DFT results

diruthenium phosphide (Ru2P) [Fm-3m]
functional: GGA-PBEsol
DOS near E_F (about ±0.2 eV): 1.229 states/eV per atom
average v_F: 4.994 10⁵ m/s

SnSSe [P3m1], +2.4% biaxial strain in the (0001) plane, other dimensions held
functional: r²SCAN+D3(BJ)
theoretical smallest direct gap: 1.075 eV

Li2SrTaNbO7 [P4/nmm]
functional: GGA-PBE
remark: doubtful: it includes the strain energy of another functional's geometry
formation energy per atom: -2.77 eV atom⁻¹

TiVCN [R3m]
functional: PW91
DOS near E_F (about ±0.2 eV): 0.440 states/eV per atom
average v_F: 4.097 10⁵ m/s

ordered Cd0.2Zn0.8Se [I-4m2], -3% biaxial strain in the (100) plane, other dimensions held
functional: GGA-PBEsol
hole eff. mass (directional harmonic avg.): 0.225 m₀
energy relative to the unstrained structure: 21.49 meV/atom
direction-averaged in-plane stress σ_ip (positive for tension): -4.961 GPa

spinel cadmium gallate [Fd-3m]
functional: GGA-PBEsol
theoretical smallest direct gap: 1.796 eV
experiment: band gap 3.5 eV (powder, diffuse reflectance)

InAlN2 [P3m1], +1% biaxial strain in the (11-20) plane
functional: GGA-PBE
theoretical smallest direct gap: 0.752 eV
experiment: Al0.5In0.5N (alloy, wurtzite, P63mc): optical gap 2.56 eV (film, sputtered on sapphire, degenerate n-type 10^20-10^21 cm-3, Burstein-Moss shifted)

wurtzite AlAs [P63mc], -3.6% uniaxial strain along [11-20]
functional: r²SCAN+D4
V/N: 22.2 Å³ per atom
experiment: unstrained AlAs (F-43m): volume 22.67 Å³/atom (diffraction)